We ran TPSS on Pb2TiMnO6 [P4/mmm] and found that its density of states within about 0.2 eV of the Fermi energy is 0.134 states/eV per atom, its DOS spin polarization near EF is 81.07 % and its largest on-site spin moment is 2.724 μB.

When MgZn2O3 [P3m1] (P3m1 chemical order, 33% hetero-pairs) is calculated with MACE-MPA-0 (machine-learned potential), the mean atomic volume is 12.3 Å3/atom.

In experiments on unstrained As2Te3 (alpha, monoclinic, C2/m), the highest zone-centre phonon is 200 cm⁻¹ (powder, 300 K, Raman spectroscopy). We ran PBE+D3(BJ) on diarsenic tritelluride [C2/m] ([100] axis strained uniaxially by +1.6%) (remark: without LO-TO splitting) and found that its highest phonon wavenumber at q = 0 (without LO–TO splitting) is 192 cm^-1.

We ran GGA-PBE on a 2D sheet of niobium(IV) selenide and found that its work function φ is 4.91 eV.

We ran GGA-PBE on Co4Pt2TiNiAl8 [Imm2] and found that its mean atomic volume is 13.1 Å3/atom.

When ordered BaHf0.5Zr0.5O3 [P4/mmm] ([110] axis strained uniaxially by -0.5%) is calculated with GGA-PBEsol, the static relative permittivity is 53.1.

When ordered Ga0.5Al0.5P0.25As0.75 [Cm] is calculated with PBE+D3(BJ), the harmonic average of the effective mass of holes over crystal directions is 0.229 m_e.

We ran GGA-PBEsol on ordered Sn0.3125Ge0.4375Si0.25 [P3m1] and found that its a is 4.140 Å, its unit cell dimension c is 27.44 Å, its D_calc is 4.949 g/cc, its average nearest-neighbor distance is 2.495 Å, its shortest center-to-vertex distance in the Si coordination polyhedron is 2.403 Å and its d_max from Si to its first coordination shell is 2.610 Å.

We ran GGA-PBE on ordered PbZr0.5Ti0.5O3 [Pmm2] and found that its harmonic average of the effective mass of holes over crystal directions is 0.574 m_e.

When ScAgBr4 [P2/m] is calculated with PBE+D3(BJ), the D_calc is 4.638 g/cc, the average nearest-neighbor distance is 2.681 Å, the a is 6.202 Å, the b is 3.893 Å, the unit cell dimension c is 7.006 Å and the cell angle beta (conventional cell) is 91.20 deg.

When unstrained LaH3O3 (hexagonal, P63/m) is measured, the highest zone-centre phonon is 3616 cm⁻¹ (powder, FT-IR). We ran GGA-PBEsol on LaH3O3 [P6_3] (with the lattice vectors of YH3O3) (remark: without LO-TO splitting) and found that its highest phonon wavenumber at q = 0 (without LO–TO splitting) is 3422 cm^-1.

When Ga2SeS [Pmn21] is calculated with PBE+D3(BJ) (remark: doubtful: it includes the strain energy of another functional's geometry), the heat of formation is -0.55 eV atom⁻¹.

When AuZn (Pm-3m) is measured, a = 3.14 Å (diffraction). We ran GGA-PBE on B2 AuZn [Pm-3m] and found that its D_calc is 13.46 g/cc, its average nearest-neighbor distance is 2.760 Å, its a is 3.187 Å and its mean distance between the gold site and the 8 closest atoms is 2.760 Å.

We ran GGA-PBEsol on CuZnS2 [P3m1] (+2% biaxial strain in the (0001) plane) and found that its mean atomic volume is 18.4 Å3/atom.

We ran PET-OMat-S (machine-learned potential) on W5MoN6 [P-6m2] and found that its heat of formation is -0.25 eV atom⁻¹.

We ran HSE03 on Li2CdMn3O8 [R-3m] (ε_biax = +3% in the (11-20) plane) and found that its largest on-site spin moment is 2.757 μB.